Calculated properties

polar orthorhombic (Pca21) ZrO2 with Ca on 3.12% of the cation sites, compensating vacancies on 1.56% of the O sites and uncompensated vacancies on 1.56% of the O sites, stress-free, one quasi-random Zr31CaO62 cell; HSE06 (remark: not checked against measurements); lattice parameter a: 5.265 Å; unit-cell edge b: 5.059 Å; unit-cell edge c: 5.097 Å
random substitutional Al0.917Ga0.083 alloy with the fcc structure; r²SCAN; lattice parameter a: 4.001 Å; average Al-Al nearest-neighbor distance: 2.828 Å; mean Al-Ga bond length: 2.837 Å; average Ga-Ga nearest-neighbor distance: 2.862 Å
Zr5Pd9P7 (Amm2), axes a < c < b; r²SCAN; lattice parameter a: 3.827 Å; unit-cell edge length b: 26.482 Å; unit-cell edge length c: 6.522 Å; vs measured: a = 3.815, b = 26.319, c = 6.511 Å (diffraction, on the paper's own axes)
Pca2₁ HfO2 with 3.12% Ba on cation sites, compensated by vacancies on 1.56% of O sites, (001) growth plane, +3% biaxial strain, disorder represented by a single quasi-random Hf31BaO63 supercell; GGA-PBEsol (remark: not checked against measurements); lattice parameter a: 5.406 Å; unit-cell edge b: 5.171 Å; unit-cell edge c: 4.994 Å
Pca2₁ HfO2 with 6.25% Sc on cation sites, compensated by vacancies on 1.56% of O sites, (111) growth plane, +2% biaxial strain, disorder represented by a single quasi-random Hf30Sc2O63 supercell; r²SCAN (remark: not checked against measurements); lattice parameter a: 5.286 Å; unit-cell edge b: 5.068 Å; unit-cell edge c: 5.107 Å
palladium cobaltate delafossite; RPBE; a (hexagonal axes): 2.892 Å; c_hex: 17.989 Å
wurtzite GaN with Sr on 25% of the cation sites and Ge on 25% of the cation sites, stress-free, one quasi-random Ga24Sr12Ge12N48 cell; LDA (remark: not checked against measurements); lattice parameter a: 3.356 Å; unit-cell edge c: 5.306 Å
calcium- and hafnium-codoped wurtzite Al0.75Sc0.25N, with 2.08% and 2.08% of cation sites occupied, respectively, stress-free, Al34Sc12HfCaN48 SQS supercell, one configuration; r²SCAN (remark: not checked against measurements); lattice parameter a: 3.246 Å; unit-cell edge c: 5.034 Å
wurtzite Al0.75Sc0.25N with Ga on 16.7% of the cation sites, (0001) film at -2% biaxial strain, one quasi-random Al28Sc12Ga8N48 cell; r2SCAN+rVV10 (remark: not checked against measurements); lattice parameter a: 3.163 Å; unit-cell edge c: 5.146 Å
Al0.75Sc0.25N with 16.7% cation-site Y doping in the layered-hexagonal (h-BN-type) phase, layers held planar, in-plane cell vectors of the wurtzite phase's (0001) plane scaled by +1% biaxial strain, one special quasi-random Al28Sc12Y8N48 cell; GGA-PBEsol (remark: not checked against measurements); lattice parameter a: 3.392 Å; unit-cell edge c: 4.563 Å
Sn-doped polar orthorhombic HfO2 (Pca2₁) with Sn on 6.25% of cation sites, (111) growth plane, 0% biaxial strain, disorder represented by a single quasi-random Hf30Sn2O64 supercell; GGA-PBEsol (remark: not checked against measurements); lattice parameter a: 5.236 Å; unit-cell edge b: 5.014 Å; unit-cell edge c: 5.043 Å
rock salt AlN, stress-free; r2SCAN+rVV10; lattice parameter a: 4.034 Å